DFT results

MACE-MPA-0 (machine-learned potential) predicts that orthorhombic GeSiC (Imm2) has a mean atomic volume of 14.2 Å^3/atom.
PET-OMat-S (machine-learned potential) gives AlSb (F-43m) a mean atomic volume of 30.2 Å^3/atom. As measured, AlSb (F-43m) has a volume of 28.86 Å³/atom (diffraction).
DFT (PBEsol) predicts that triclinic BiPb2Sb3O6S6 (P1) has a mean atomic volume of 19.1 Å^3/atom.
DFT (PBEsol) gives CoIr3 (Pm-3m) a mean atomic volume of 13.2 Å^3/atom.
SevenNet-l3i5 (machine-learned potential) predicts that Cd2Mg5Zn3Te10 (Pm) has a mean atomic volume of 33.4 Å^3/atom.
PET-MAD-S 1.6 (machine-learned potential) gives orthorhombic InZn2AgSe4 (Fmm2) a mean atomic volume of 25.2 Å^3/atom.
MACE-MPA-0 (machine-learned potential) predicts that orthorhombic Sn4Cu (Ccce) has a mean atomic volume of 24.6 Å^3/atom.
rVV10 gives rhombohedral GeSb2S2Te2 (R3m) a mean atomic volume of 27.9 Å^3/atom.
DFT (PBEsol) predicts that Hf2ZrCN2 (I4mm) has a mean atomic volume of 11.8 Å^3/atom.
PET-OMat-S (machine-learned potential) gives PdNiGeSi (Pmn21) a mean atomic volume of 14.4 Å^3/atom.
DFT (PBEsol) predicts that rhombohedral Ir6CrMnSi8 (R3) has a mean atomic volume of 13.0 Å^3/atom.
DFT (r2SCAN) predicts that monoclinic Sn4Ni3 (C2/m) has a mean atomic volume of 17.8 Å^3/atom. When it is measured, the volume is 17.86 Å³/atom (diffraction).
DFT (r2SCAN) predicts that diamond cubic Si (Fd-3m) has a mean atomic volume of 20.2 Å^3/atom. Experiment gives it a volume of 20.02 Å³/atom (300 K, diffraction).
DFT (PBE) gives tetragonal AlBN2 (P-4m2) a mean atomic volume of 8.2 Å^3/atom.
DFT-LDA gives trigonal Hg3S2Te (P3m1) a mean atomic volume of 27.5 Å^3/atom.
PET-MAD-S 1.6 (machine-learned potential) gives monoclinic TiNbO4 (Cm) a mean atomic volume of 12.6 Å^3/atom.
DFT-LDA gives cuprite (Cu2O) a mean atomic volume of 12.1 Å^3/atom. In the lab, Cu2O (Pn-3m) shows a volume of 12.96 Å³/atom (diffraction).
PET-OMat-S (machine-learned potential) predicts that orthorhombic SnGaAg5Cu (Amm2) has a mean atomic volume of 17.8 Å^3/atom.
DFT-LDA predicts that Cd4S2TeSe (Pm) has a mean atomic volume of 27.2 Å^3/atom.
DFT (PBE) predicts that La2Ni3PdZn3Ge3 (P3m1) has a mean atomic volume of 17.6 Å^3/atom.
PET-OMAD-S (machine-learned potential) gives monoclinic MoTa6 (C2/m) a mean atomic volume of 17.3 Å^3/atom.
PET-OMat-S (machine-learned potential) gives NaBH4 (P42/nmc) a mean atomic volume of 9.3 Å^3/atom.
SevenNet-0 (machine-learned potential) gives tetragonal Al2Sc2Bi3LaO12 (P-4) a mean atomic volume of 12.1 Å^3/atom.
PET-OMat-S (machine-learned potential) gives α′-Ga2S3 (Cc) a mean atomic volume of 22.9 Å^3/atom. When Ga2S3 (Cc) is measured, the volume is 21.34 Å³/atom (294 K, diffraction).